First-principles data

Calculations on V2Pt6B in Fm-3m with SevenNet-l3i5 (machine-learned potential) (remark: without LO-TO splitting) yield a top optical phonon of 544 cm-1. With GFN1-xTB (tight binding), we obtain for cubic Rh7Al in Fm-3m (-1.5% biaxial strain parallel to (001)) a volume of 13.3 Å³/atom. With PBEsol, we obtain for monoclinic Fe3Ir2Pt4Ni3 in P2/m an energy of formation of -0.10 eV/atom. Calculations on orthorhombic FeCo3 in Pmmn (at 2.5 GPa) with PBEsol yield a lattice constant a of 3.934 Å, a lattice constant b of 4.865 Å, a lattice constant c of 8.477 Å, a density of 9.524 g/cm³, a mean distance to the nearest neighbour of 2.414 Å and a shortest distance from Co to its first shell of neighbours of 2.412 Å. With r2SCAN, we obtain for ErSH in P-6m2 a largest spin moment on one atom of 2.906 μB. Calculations on trigonal SnO2 in P-3m1 with rev-vdW-DF2 yield a volume of 13.6 Å³/atom. Experimentally, SnO2 (P42/mnm) has a volume of 11.91 Å³/atom (diffraction). With BEEF-vdW, we obtain for rhombohedral Ca2MnBr6 in R-3 a net moment of 0.56 μB/atom. With r2SCAN, we obtain for Au7Ag in Fm-3m a volume of 17.5 Å³/atom. Calculations on trigonal CsPbInCl6 in P312 (+0.75% biaxial strain parallel to (0001)) with r2SCAN yield a volume of 37.2 Å³/atom. With SevenNet-0 (machine-learned potential), we obtain for Ta6V2Pd in Immm (+1.5% uniaxial strain along [010], other dimensions held) (remark: doubtful: it relaxed to a cell whose proportions differ from the given one's by over 8%) an energy relative to the unstrained cell of 2.841 meV/atom and a uniaxial stress, positive in tension of 3.490 GPa. With PET-OMAD-S (machine-learned potential), we obtain for cubic WZn6 in Fm-3m a shear modulus (Hill average) of 53.99 GPa, a Young's modulus (Hill average) of 139.1 GPa, an elastic constant C11 of 157.3 GPa, an elastic constant C12 of 85.49 GPa, an elastic constant C44 of 71.00 GPa and a Poisson's ratio (Hill average) of 0.288. With PBEsol, we obtain for Ta4Cr2C3 in P3m1 an energy of formation of -0.42 eV/atom. Calculations on trigonal Sn2ZrS4Te2 in P-3m1 with HSE12s yield a density of states within about 0.2 eV of the Fermi level of 0.197 states/eV per atom. With r2SCAN, we obtain for rhombohedral LaFeO3 in R-3c (uniaxially strained by +1% along [11-20]) a volume of 12.3 Å³/atom. When unstrained LaFeO3 (Pnma) is measured, the volume is 12.10 Å³/atom (50 K, diffraction). With HSE06, we obtain for SnSiO4 in P312 (+3% biaxial strain in the (0001) plane) a calculated band gap of 3.84 eV. With r2SCAN, we obtain for FeB-type TiB (-2.4% biaxial strain parallel to (010)) a calculated band gap of 0.00 eV. In experiments on unstrained TiB (Pnma), the band gap is 0 eV (a metal, no gap). With r²SCAN+rVV10, we obtain for C10HgMn2O10 in P-1 (at 1.5 GPa) a mean electron mass of 2.28 m_e. With PBEsol+U, we obtain for cubic MnZnSc4Se8 in F-43m a largest spin moment on one atom of 4.537 μB. Calculations on monoclinic Y4Ni4Ga in C2/m with SevenNet-0 (machine-learned potential) yield a bulk modulus of 84 GPa. With MS-B86bl, we obtain for BaNdV2O5 in P4/mmm a largest spin moment on one atom of 2.857 μB. Calculations on cubic CrMn2Co in Fm-3m with HSE06 (remark: doubtful: the cells may be in different spin or electronic states, so their differences needn't come from the stated change) yield a net moment of 1.25 μB/atom. Calculations on GeSb2Te4 in I-4m2 with rSCAN yield a calculated band gap of 0.00 eV. With HSE06, we obtain for tetragonal Tl2HCl in P4/mmm a volume of 29.7 Å³/atom. With WC, we obtain for tetragonal K2TiWN4 in I-4 an energy of formation of -1.14 eV/atom. Calculations on tetragonal Mg2ZnSe2Te in I-4m2 (strained +3.38% in shear between [100] and [001]) with RS-DDH (remark: doubtful: differences from other cells or methods may come from unequal k-meshes, smearings or other settings) yield a calculated band gap of 2.74 eV. With r2SCAN, we obtain for VNbO4 in Cmm2 (spins parallel) (remark: doubtful: the cell isn't fully relaxed) a net moment of 0.33 μB/atom. With OFR2, we obtain for cubic Sr2NF in Fd-3m (remark: doubtful: it includes the strain energy of another functional's geometry) an energy of formation of -1.96 eV/atom. Calculations on monoclinic ordered Mg0.5Zn0.25Cd0.25Se0.25Te0.75 in Pm with r2SCAN yield a hole mass (harmonic mean over directions) of 0.443 m_e. Calculations on monoclinic C4H2N2O4 in P2_1/c (at 4.5 GPa) with r²SCAN+D3(BJ) yield a longest distance from C to its first shell of neighbours of 1.521 Å and a change in volume of -11.76 %. With PET-OMat-S (machine-learned potential), we obtain for rhombohedral In7PAs4Sb2 in R3m (+3% biaxial strain parallel to (10-10)) a volume of 32.3 Å³/atom. With MACE-MPA-0 (machine-learned potential), we obtain for hexagonal Ru4Co5Ni in P-6m2 (remark: without LO-TO splitting) a top optical phonon of 262 cm-1. With PBEsol, we obtain for tetragonal Ag3In4Sn in P4mm (in the unit cell of Ni3In4Sn) (remark: doubtful) a density of states within about 0.2 eV of the Fermi level of 0.318 states/eV per atom.